DFT results

We ran HSE06@PBE on LaAgO2 (R-3m) and found that its theoretical E_g is 4.23 eV.
We ran LDA on Na2TaNbO6 (P4/mmm) and found that its elastic stiffness coefficient c33 is 484.0 GPa, its elastic stiffness coefficient c44 is 77.26 GPa, its polycrystalline Poisson's ratio ν (Hill average) is 0.270, its longitudinal acoustic velocity (polycrystalline average) is 7.980 km s⁻¹, its aggregate shear-wave velocity V_S is 4.477 km s⁻¹ and its Debye temperature from elastic wave velocities is 648.0 K.
We ran RPBE on Li2NbOsO6 (R3) and found that its theoretical E_g is 0.00 eV.
We ran PBE on PdMg3 (Pm-3m) and found that its cell volume per atom is 18.5 Å³/atom. When PdMg3 (P63cm) is measured, the volume is 19.39 Å³/atom (293 K, diffraction).
We ran PBE+SOC on MgCd (P3m1) (remark: doubtful: the k-mesh, or the interpolation on it, may be too coarse) and found that its average DOS within approximately ±0.2 eV of the Fermi level is 0.390 states/eV per atom.
When Sr2TiNbO6 (P4/mmm) (-2% biaxial strain in the (001) plane) is calculated with rev-vdW-DF2, the average DOS within approximately ±0.2 eV of the Fermi level is 0.193 states/eV per atom.
When a 2D form of BiInBr6 is calculated with PBEsol, the ionization potential (IP) is 7.07 eV.
We ran CHGNet 0.3.0 (machine-learned potential) on SrCaTi2O6 (I-42m) (+1% uniaxial deformation along [110]) and found that its E_strain is 0.467 meV atom⁻¹ and its uniaxial stress (tension positive) is 1.985 GPa.
We ran r²SCAN on L11 PtCu (R-3m) (at 12 GPa) and found that its cell volume per atom is 13.0 Å³/atom.
We ran PBE+D3(BJ) on Al2SeS (P-6m2) (remark: without LO-TO splitting) and found that its highest phonon wavenumber at q = 0 (without LO–TO splitting) is 483 cm⁻¹.
We ran PBE on monoclinic ZrO2 (P21/c) (+0.75% biaxial strain in the (001) plane) and found that its maximum first-shell O–neighbour separation r_max is 2.306 Å and its ε_zz (z normal to the (001) plane) is -0.670 %.
We ran PBEsol on Co2NiCu (Imm2) (+2.4% shear, axes [100] and [010]) and found that its average DOS within approximately ±0.2 eV of the Fermi level is 1.091 states/eV per atom, its mean Fermi velocity ⟨v_F⟩ is 2.561 10⁵ m/s, its near-E_F spin polarization is -71.26 %, its maximum atom-resolved spin moment is 1.626 Bohr magnetons, its E_strain is 1.351 meV atom⁻¹ and its τ is 1.701 GPa.
We ran PBE+D3 on AgH4GaO4 (P2/m) and found that its harmonic mean of the directional hole effective masses is 2.517 m_0.
We ran PET-MAD-S 1.6 (machine-learned potential) on Nb5C2N3 (R-3m) (biaxial ε_∥ = +1%, (10-10) plane) and found that its E_strain is 2.552 meV atom⁻¹ and its average in-plane stress (tensile positive) is 3.570 GPa.
We ran SevenNet-0 (machine-learned potential) on AuSbTe2 (P3m1) (remark: without LO-TO splitting) and found that its highest phonon wavenumber at q = 0 (without LO–TO splitting) is 124 cm⁻¹.
When CsRbSnBr3I3 (C2) is calculated with rSCAN, the harmonic mean of the directional hole effective masses is 0.889 m_0.